MACE-MPA-0 (machine-learned potential) gives the (11-20) surface of Ni3Ag3Sn2 (R-3m) (10.9 Å film) a surface formation energy of 0.9 J/m^2.

r²SCAN predicts that a neutral copper monovacancy in tetragonal ScHfCu (I4mm) (27-atom supercell, elemental reference states) has a formation enthalpy of 1.0 eV.

HSE06 predicts that a (100)-oriented surface of tetragonal Sc$_{6}$RuCo (I4/mmm) (8.9 Å thick film) (remark: doubtful) has an E$_{vac}$ − E$_{F}$ of 3.4 eV.

r²SCAN predicts that the (10-10) surface of Mg2Rh (P-62m) (6.5 Å film) has a mean nearest-neighbour (NN) spacing of 2.627 Å, a vertical distance between the film's topmost and bottommost nuclei of 4.910 Å and a smallest interatomic separation of 2.607 Å.

GGA-PBEsol predicts that a slab model of the (001) surface of Sr$_{2}$Pd (thickness ≈ 10 Å, La substituted for the outermost Sr) has an electronic density of states near the Fermi level (within about 0.2 eV) of 0.931 states/eV per atom.

r²SCAN gives a neutral Pb-on-S antisite in MgPb2SSe2 (P3m1) (24-atom cell, from the pure elements) a formation enthalpy of 3.9 eV.

r²SCAN predicts that Zn substituting for Fe in FeF3 (I41/amd) (1 in 8) has a cell length a of 7.303 Å, a cell length c of 10.31 Å, a mean distance between the dopant and its 6 nearest neighbours of 1.999 Å and a relative change in volume per atom of -0.524 %.

GGA-PBEsol gives B4PAsSb2 (R3m) a directional harmonic mean hole mass ⟨1/m$_{h}$*⟩⁻¹ of 0.236 m_0, an arithmetic mean of the Voigt and Reuss shear moduli of 104.9 GPa, a Young's modulus (Voigt–Reuss–Hill average) of 245.3 GPa, an elastic stiffness constant C$_{11}$ of 269.7 GPa and an elastic stiffness constant C$_{12}$ of 53.33 GPa.

HSE06 predicts that Nb substituting for Zr (4-fold site) in Zr3Ge2 (P4/mbm) (1 in 18) has an electronic density of states near the Fermi level (within about 0.4 eV) of 0.546 states/eV per atom.

AM05 predicts that Pt substituting for Cu (9-fold site) in Zr3Cu4Ge2 (P31m) (1 in 12) has an electronic density of states near the Fermi level (within about 0.4 eV) of 0.424 states/eV per atom.

PBEsol+DMFT gives ZrV3N4 (Pm-3m) a highest long-lived on-site d-electron moment in the paramagnetic (PM) phase of 0.915 Bohr magnetons, a maximum short-time (τ = 0) d-shell moment of 1.937 Bohr magnetons and a quasi-particle mass in units of the bare band mass of 2.217.

r²SCAN+SOC gives the (001) surface of Au4Al (P213) (13.8 Å film) an E$_{vac}$ − E$_{F}$ of 4.9 eV.

TASK predicts that Bi substituting for Te (site 2 of 2) in Ba4SeTe3 (Pmmm) (1 in 12) has a net spin magnetisation per cell of 0.980 Bohr magnetons and a maximum local spin moment of 0.378 Bohr magnetons.

GGA-PBEsol gives a (11$\bar{2}$0)-oriented surface of trigonal Co$_{3}$Pt$_{2}$NiSi$_{3}$ (P3m1) (5.7 Å thick film) a net spin moment of 0.2 μ_B/atom.

LDA gives a neutral interstitial hydrogen atom in nordenskiöldine (CaB$_{2}$SnO$_{6}$) (40 atoms per supercell) a net spin magnetisation per cell of 1 Bohr magnetons and a maximum local spin moment of 0.386 Bohr magnetons.

vdW-DF3-opt1 predicts that the (010) surface of YScO4 (Cm) (8.9 Å film) has a VBM depth below vacuum of 4.3 eV.

r²SCAN+D3(BJ)-ATM+SOC predicts that monoclinic SnPtS$_{2}$Se$_{2}$ (Cm) (remark: doubtful: it includes the strain energy of another functional's geometry) has a heat of formation of -0.5 eV/atom.

HSE12 gives a (110)-oriented surface of monoclinic Mn$_{2}$Ag$_{2}$AsS$_{6}$ (C2/m) (15.2 Å thick film) (remark: not the ground state) a maximum local spin moment of 3.881 Bohr magnetons.

HSEsol predicts that rhombohedral BiFeO3 (R3c) has a computed largest E$_{g}$ near the Fermi energy of 3.393 eV, a computed energy of the lowest unoccupied state relative to the highest occupied state of 3.393 eV and a maximum local spin moment of 4.037 Bohr magnetons. Experiment gives BiFeO3 (R3c) an ordered moment of 3.9 μB (for Fe, give or take 0.2, including the spin that spreads onto neighbouring oxygen, at 5 K, by inelastic neutron scattering, on a single crystal).

vdW-DF2 predicts that a (11$\bar{2}$0)-oriented surface of rhombohedral MoGeO$_{2}$ (R$\bar{3}$m) (5.6 Å thick film) has an electronic density of states near the Fermi level (within about 0.2 eV) of 0.302 states/eV per atom.

r²SCAN predicts that triclinic AuInTe$_{4}$ (P$\bar{1}$) has an electronic density of states near the Fermi level (within about 0.4 eV) of 0.379 states/eV per atom, an arithmetic mean of the Voigt and Reuss shear moduli of 15.77 GPa, a Young's modulus (Voigt–Reuss–Hill average) of 40.10 GPa, a Voigt-Reuss-Hill Poisson ratio ν$_{VRH}$ of 0.271, an isotropic aggregate V$_{P}$ of 2.583 km/s and a transverse wave speed c$_{T}$ in a polycrystalline solid of 1.447 km/s.

GGA-PBEsol predicts that tetragonal Ti$_{2}$Mn$_{2}$VNiAl$_{2}$ (P$\bar{4}$m2) (remark: doubtful) has an average volume per atom of 13 Å3/atom.

LDA gives a (001)-oriented surface of tetragonal CsTl$_{2}$NbTe$_{4}$ (I$\bar{4}$2m) (4.5 Å thick film) a computed E$_{g}$ (direct) of 1.860 eV.

PET-OMAD-S (machine-learned potential) predicts that tellurium replacing selenium (next to 1 In and 3 Sn) in rhombohedral In$_{3}$Sn$_{3}$Se$_{8}$ (R$\bar{3}$m) (site fraction 1/16) has an energy of substitution of 0.5 eV.